Calculated properties

Crystal	Space group	Case	Method	Remark	Volume [Å³/atom]	measured
hexagonal ZnSrSb	P6₃/mmc, hexagonal	-	DFT (PBEsol)	-	26.7	-
tetragonal AuMgP	P4/nmm, tetragonal	-	TM	-	17.4	-
orthorhombic titanium orthosilicate	Cmmm, orthorhombic	-	r2SCAN meta-GGA	-	9.1	-
rhombohedral ZnMgLi₂H₆	R3, rhombohedral	P = 3 GPa	N12	-	8.1	-
monoclinic Cu₃InS₂	C2/m, monoclinic	-	DFT-LDA	-	16.4	-
rhombohedral CdMgO₂	R3̄m, rhombohedral	-	r2SCAN meta-GGA	-	11.2	-
rhombohedral In₃Sc₄N₇	R3m, rhombohedral	-1.5% strain applied along the [0001] axis	DFT (PBEsol)	-	11.6	-
hydrogen bromide phase III	-	-	r²SCAN+D3(BJ)	-	22.2	volume 23.36 Å³/atom (diffraction)
cubic InNi₄Sc	F4̄3m, cubic	-	SevenNet-0 (machine-learned potential)	-	13.7	-
tetragonal Mo₂ZrN	P4/nmm, tetragonal	-	PET-OMAD-S (machine-learned potential)	-	13.7	-
orthorhombic PdNbTiZr	Cmm2, orthorhombic	-	r2SCAN meta-GGA	-	17.9	-
rhombohedral AlInAsSb	R3m, rhombohedral	-	DFT (PBEsol)	-	28.6	-
hexagonal ditantalum nitride	P6₃/mmc, hexagonal	-	DFT-LDA	-	13.0	-
orthorhombic YSc₂N₃	Pmmn, orthorhombic	-	r2SCAN meta-GGA	-	12.5	-
orthorhombic HgCdZn₂S₃Se	Amm2, orthorhombic	(100)-plane biaxial strain: +2.25%	r²SCAN-L	-	24.1	-
triclinic copper metavanadate	P1̄, triclinic	-1% strain applied along the [001] axis	HSE06 hybrid DFT	-	13.1	-
TiO	P-62m	-2.4% biaxial strain in the (10-10) plane	PET-MAD-S 1.6 (machine-learned potential)	-	9.9	unstrained TiO (Fm-3m): volume 9.11 Å³/atom (diffraction)
rhombohedral Bi₂Au₃Na₂Cs	R3̄m, rhombohedral	-	optPBE-vdW	doubtful: it relaxed to a cell whose proportions differ from the given one's by over 8%	30.4	-
hexagonal Nb₂Ti	P6₃/mmc, hexagonal	-	PET-OMat-S (machine-learned potential)	-	18.2	-
tetragonal Ga₂Ti₆C	P4/mmm, tetragonal	+1% strain applied along the [001] axis	PET-MAD-S 1.6 (machine-learned potential)	-	15.1	-
tetragonal CdCu₂Sr₂O₂S₂	I4/mmm, tetragonal	-	AM05	-	16.8	-
orthorhombic Li₂Rb₃I₅	Immm, orthorhombic	-	PBEsol+D3(BJ)	-	34.7	-
tetragonal AuCsH₃	I4/mmm, tetragonal	-	r²SCAN+D3(BJ)	-	18.0	-
SrPt3Si2	P6/mmm	-	r2SCAN meta-GGA	-	17.7	-